Calculated properties

hybrid DFT (HSE06) run on HfZrAu4Cu2Zn4 (C2/m) finished: computed energy band gap = 0.00 eV
B3PW91 run on MgHfN2 (R-3m) finished: computed energy band gap = 2.66 eV
vdW-DF-C09 run on NiAl7 (Fm-3m), keeping the TiAl7 lattice finished: computed energy band gap = 0.00 eV
DD-RSH-CAM run on cubic double perovskite Ba2ZnWO6, +3.6% biaxial (110) strain at constant perpendicular cell length finished: computed energy band gap = 5.48 eV
HSE06+D3(BJ) run on PtS2 (P63mc), -0.8% isotropic strain within the (0001) plane finished: computed energy band gap = 1.61 eV [experiment: unstrained PtS2 (P-3m1): band gap = 0.95 eV (layer-type structure)]
hybrid DFT (HSE06) run on CsRbGeBr4 (I4mm), +2% isotropic strain within the (110) plane finished: computed energy band gap = 1.71 eV
TASK run on W3MoS3Se5 (P3m1), pressurized to 1.5 GPa finished: computed energy band gap = 0.70 eV
HSEsol run on CaLa3Al8 (P3m1) finished: computed energy band gap = 0.00 eV
DFT-LDA run on CdPb5Se6 (C2/m) finished: computed energy band gap = 0.75 eV
MS2 run on ZrZnGa2 (P4/mmm), pressurized to 1.5 GPa finished: computed energy band gap = 0.00 eV
DFT (r2SCAN) run on InSbTe2 (Cm) finished: computed energy band gap = 0.15 eV
hybrid DFT (HSE06) run on K2CaH3F (Immm), -1% isotropic strain within the (001) plane finished: computed energy band gap = 4.44 eV
hybrid DFT (HSE06) run on KAuC2 (P4/mmm) finished: computed energy band gap = 2.77 eV
hybrid DFT (HSE06) run on CdGaSbSe (R3m), -1% isotropic strain within the (0001) plane finished: computed energy band gap = 0.89 eV
HSE06+D3(BJ) run on Cu2SnCl6 (R3), +1.5% isotropic strain within the (0001) plane finished: computed energy band gap = 2.40 eV
DFT (PBEsol) run on ScGaCO (R-3m) finished: computed energy band gap = 0.59 eV
r2SCAN+D3(BJ)-ATM run on HfTi5In2 (Cmmm) finished: computed energy band gap = 0.00 eV
DFT (r2SCAN) run on HgGaBr4 (P-1), pressurized to 3 GPa finished: computed energy band gap = 2.75 eV
hybrid DFT (HSE06) run on AgPb2Br5 (C2/c), at 1.5 GPa finished: computed energy band gap = 3.02 eV
PBEsol+DMFT run on ZrPdSn (F-43m) finished: computed energy band gap = 0.37 eV
GW (G₀W₀@HSE06) run on Sc2InN3 (I4/mmm), +1.5% isotropic strain within the (001) plane finished: computed energy band gap = 1.71 eV
DFT-LDA run on chalcopyrite CdSnP2 (I-42d) finished: computed energy band gap = 0.37 eV [experiment: band gap = 1.17 eV]
hybrid DFT (HSE06) run on TiRh4Al3 (I4/mmm) finished: computed energy band gap = 0.00 eV
DFT (PBEsol) run on Pt6MgAl (Fm-3m) finished: computed energy band gap = 0.00 eV